Calculated properties

We ran BEEF-vdW on Pt$_2$Sn$_3$ (P2$_1$/m) ((010) biaxial strain, ε = +1.5%) and found that its volume per atom is 24.3 Å³ per atom. In experiments on unstrained Pt2Sn3 (P63/mmc), the volume is 21.08 Å³/atom (diffraction). When Ga$_7$P$_5$Sb$_2$ (R3m) ((10-10) biaxial strain, ε = -1.5%) is calculated with SevenNet-l3i5 (machine-learned potential), the volume per atom is 22.7 Å³ per atom. When Na$_2$TlNbO$_4$ (I-42m) is calculated with MACE-MPA-0+D3(BJ) (machine-learned potential), the volume per atom is 16.8 Å³ per atom. When KAlTe$_2$ (Immm) is calculated with DFT (PBEsol), the volume per atom is 38.1 Å³ per atom. We ran PET-OMat-S (machine-learned potential) on LaInSe$_2$ (Pm) and found that its volume per atom is 26.8 Å³ per atom. When tungsten disilicide (WSi$_2$) (Pnma) ((001) biaxial strain, ε = +0.8%) is calculated with DFT-LDA, the volume per atom is 14.1 Å³ per atom. When unstrained WSi2 (I4/mmm) is measured, the volume is 13.48 Å³/atom (diffraction). We ran SevenNet-0 (machine-learned potential) on HfZrNi$_2$Ge$_2$ (Pmn2$_1$) and found that its volume per atom is 15.6 Å³ per atom. We ran PET-OMat-S (machine-learned potential) on ScMnGe (Pnma) and found that its volume per atom is 16.7 Å³ per atom. When Ni$_2$Fe$_2$Co$_2$Pd (Pm) (Pm ordering, 46% unlike pairs) is calculated with MACE-MPA-0 (machine-learned potential), the volume per atom is 12.0 Å³ per atom. When Rh$_8$Ge (I4/mmm) ((110) biaxial strain, ε = -1.5%) is calculated with CHGNet 0.3.0 (machine-learned potential), the volume per atom is 14.3 Å³ per atom. When CuAgO$_3$ (C2) is calculated with DFT (PBEsol), the volume per atom is 11.1 Å³ per atom. When HfNb$_3$O$_6$ (R-3) is calculated with r2SCAN meta-GGA, the volume per atom is 13.9 Å³ per atom. We ran rVV10 on FeCoPd$_6$ (P4/mmm) ((001) biaxial strain, ε = -2.25%) and found that its volume per atom is 14.7 Å³ per atom. When Rb$_2$NbBr$_2$I$_4$ (C2/m) (uniaxial strain ε = +1.5% along [100]) is calculated with DFT (PBEsol), the volume per atom is 37.0 Å³ per atom. When AgFeRh4Al2 (P4/mmm) is calculated with r²SCAN+rVV10, the volume per atom is 13.7 Å³ per atom. When HfMoVS6 (P312) is calculated with r²SCAN+D3(BJ), the volume per atom is 19.4 Å³ per atom. When C24H15F6O8SbS8 (P-1) is calculated with r²SCAN+D3(BJ), the volume per atom is 11.6 Å³ per atom. We ran MACE-MPA-0 (machine-learned potential) on K2InBiI6 (R3) and found that its volume per atom is 49.5 Å³ per atom. We ran r2SCAN meta-GGA on Mg$_2$RhAl$_3$ (R-3m) (under 10 GPa pressure) and found that its volume per atom is 15.3 Å³ per atom. When SrCu$_2$O$_2$ (I4$_1$/amd) (uniaxial strain ε = +0.75% along [110]) is calculated with MACE-MPA-0+D3(BJ) (machine-learned potential), the volume per atom is 14.5 Å³ per atom. When AsTe (Fm-3m) is calculated with r2SCAN meta-GGA, the volume per atom is 25.7 Å³ per atom. When Pt3Ni4Cu (I4/mmm) is calculated with r2SCAN meta-GGA (remark: doubtful), the volume per atom is 12.6 Å³ per atom. When Pt$_2$ZnPb$_2$ (P-3m1) is calculated with HISS+SOC, the volume per atom is 21.5 Å³ per atom. When Ir$_8$Li$_3$MgGe$_4$ (I4/mmm) is calculated with PET-OMAD-S (machine-learned potential), the volume per atom is 13.2 Å³ per atom. We ran r2SCAN meta-GGA on In$_2$AlN$_2$As (P3m1) ((0001) biaxial strain, ε = +2%) and found that its volume per atom is 18.0 Å³ per atom. We ran DFT (PBEsol) on Ta$_5$Mn$_2$ (C2/m) and found that its volume per atom is 15.6 Å³ per atom. When CoCuO4 (Cmmm) is calculated with HSE06 hybrid DFT, the volume per atom is 9.2 Å³ per atom. We ran PET-OMat-S (machine-learned potential) on calcium nitride chloride (Ca$_2$NCl) (R-3m) and found that its volume per atom is 19.4 Å³ per atom. When CuInI4 (C2/m) is calculated with rev-vdW-DF2, the volume per atom is 33.5 Å³ per atom. When Ta11Cr (Cmmm) is calculated with N12, the volume per atom is 17.2 Å³ per atom. We ran rVV10 on ZrVS$_4$ (P-3m1) and found that its volume per atom is 20.5 Å³ per atom. We ran SevenNet-0 (machine-learned potential) on MnPt$_4$Ni$_5$ (P4/m) and found that its volume per atom is 13.0 Å³ per atom.